{"formula": "hcp gold", "case": "(11-20) in-plane biaxial strain of -0.5%", "xc": "optB88-vdW", "remark": "doubtful", "DOS near EF (about ±0.2 eV) [states/eV per atom]": 0.301}
{"formula": "monoclinic TiPtS2Se2", "sg": "P2/m", "case": "lattice fixed to that of HfPtS2Se2", "xc": "r2SCAN+D3(BJ)-ATM", "calculated minimum vertical band gap [eV]": 0.680}
{"formula": "hexagonal MoP (molybdenum phosphide)", "sg": "P-6m2", "xc": "PBE", "volume per atom [Å^3/atom]": 14.5, "measured": "volume 14.35 Å³/atom (diffraction)"}
{"formula": "Nb2CSi", "sg": "R-3m", "xc": "r2SCAN", "DOS near EF (about ±0.2 eV) [states/eV per atom]": 0.653, "average Fermi velocity [10⁵ m/s]": 5.011}
{"formula": "orthorhombic HfZrGe2O8", "sg": "C222", "xc": "r2SCAN", "formation energy [eV per atom]": -2.66}
{"formula": "orthorhombic CaSn", "sg": "Cmcm", "xc": "rSCAN", "DOS near EF (about ±0.2 eV) [states/eV per atom]": 0.434}
{"formula": "monoclinic SnSi2O6", "sg": "C2", "case": "[100] axis strained uniaxially by -1%", "xc": "PBE", "length of lattice vector a [angstrom]": 9.269, "lattice parameter b [angstrom]": 4.971, "lattice parameter c [angstrom]": 5.786, "mass per unit volume [g/cm³]": 3.375, "⟨dNN⟩ [angstrom]": 1.669, "shortest Si nearest-neighbour distance [angstrom]": 1.630}
{"formula": "BiSbS3", "case": "two-dimensional crystal", "xc": "PBEsol", "calculated minimum vertical band gap [eV]": 1.236}
{"formula": "monoclinic NaCoV2O6", "sg": "C2/m", "xc": "r2SCAN", "magnetic moment [Bohr magnetons per atom]": 0.20}
{"formula": "orthorhombic ordered W0.6Mo0.4", "sg": "Fmmm", "case": "(100) in-plane biaxial strain of -1.2%", "xc": "PBE", "volume per atom [Å^3/atom]": 15.8}
{"formula": "alpha-calcium hydride", "case": "(010) in-plane biaxial strain of -1.6%", "xc": "HSE06@PBE", "calculated minimum vertical band gap [eV]": 5.002}
{"formula": "monoclinic HfRu2NiSi4", "sg": "Pm", "xc": "PBEsol", "volume per atom [Å^3/atom]": 14.1}